{"compound": "InS", "system": "sheet", "method": "SCAN", "calculated Eg [eV]": 2.1}
{"compound": "WMo3SSe7", "system": "sheet, biaxial strain ε∥ = +1%", "method": "WC", "calculated Eg [eV]": 1.4}
{"compound": "CsCl-type LaAg", "space_group": "Pm-3m, cubic", "method": "optB88-vdW", "C44 [GPa]": 22.66, "VRH Poisson's ratio": 0.380, "aggregate compressional wave velocity VP [km s⁻¹]": 3.152, "transverse wave speed cT in a polycrystalline solid [km s⁻¹]": 1.386, "Debye temperature derived from elastic moduli [K]": 152.9, "lab value": "C44 20.9 GPa (270 K, elastic constant measurement), Debye temperature 125 K (cubic, calorimetric)"}
{"compound": "ZnSnPAs", "space_group": "I2_12_12_1, orthorhombic", "method": "PBE0", "calculated minimum direct energy gap [eV]": 1.793}
{"compound": "CeScSi-type GdTiGe", "system": "-1% biaxial strain parallel to (001)", "method": "PBEsol", "a-axis lattice constant [angstrom]": 3.962, "length of lattice vector c [angstrom]": 15.57, "density [g/cm3]": 7.546, "⟨dNN⟩ [angstrom]": 2.791, "shortest center-to-vertex distance in the Gd coordination polyhedron [angstrom]": 2.939, "maximum distance from Gd to its first-shell neighbors [angstrom]": 3.620, "lab value": "unstrained GdTiGe (I4/mmm): a = 4.06, c = 15.412 Å (diffraction)"}
{"compound": "ordered Si0.5Ge0.25Sn0.25", "space_group": "P-4m2, tetragonal", "system": "-1% biaxial strain parallel to (001)", "method": "GFN1-xTB (tight binding)", "E(ε) − E(0) [meV per atom]": 1.415, "mean in-plane stress σ∥ (positive = tensile) [GPa]": -0.852}
{"compound": "CdHg3STe3", "space_group": "Pmm2, orthorhombic", "system": "uniaxially strained by +1.5% along [100]", "method": "PBE", "remark": "without LO-TO splitting", "highest Γ-point phonon frequency [cm⁻¹]": 214}
{"compound": "Y6Cr2PtAu9", "space_group": "R-3", "method": "PBE", "maximum local spin moment [Bohr magnetons]": 3.560}
{"compound": "Ge5C7", "space_group": "P3m1, trigonal", "system": "4 GPa", "method": "PW91", "density of electronic states g(E) within roughly 0.4 eV on either side of the Fermi level [states/eV per atom]": 0.144}
{"compound": "Tl3Ga3S2Se4", "system": "sheet", "method": "HSE06@PBE", "calculated minimum direct energy gap [eV]": 1.973}
{"compound": "HfZrSe4", "system": "sheet, +2.4% biaxial strain in its plane", "method": "PBEsol", "ionization potential (IP) [eV]": 5.7}
{"compound": "RuPtGeSi", "space_group": "P2_1, monoclinic", "system": "-0.75% biaxial strain parallel to (010)", "method": "PBE", "maximum distance from Pt to its first-shell neighbors [angstrom]": 3.070, "out-of-plane strain normal to (010) [%]": 0.936}
{"compound": "fluorite-type CoSi2", "space_group": "Fm-3m", "method": "r2SCAN", "density of electronic states g(E) within roughly 0.2 eV on either side of the Fermi level [states/eV per atom]": 0.325, "average vF [10⁵ m/s]": 7.836}
{"compound": "LuPtIn2", "space_group": "P4/mmm, tetragonal", "method": "WC", "density of electronic states g(E) within roughly 0.2 eV on either side of the Fermi level [states/eV per atom]": 0.537, "average vF [10⁵ m/s]": 6.957}
{"compound": "K4OI2", "space_group": "I4/mmm, tetragonal", "system": "+2% biaxial strain parallel to (100)", "method": "HSE06@PBE", "calculated minimum direct energy gap [eV]": 2.640}
{"compound": "Pt4GeV", "space_group": "P-6m2", "system": "+2.4% biaxial strain in the (0001) plane", "method": "LAK", "net magnetization [μB per atom]": 0.3}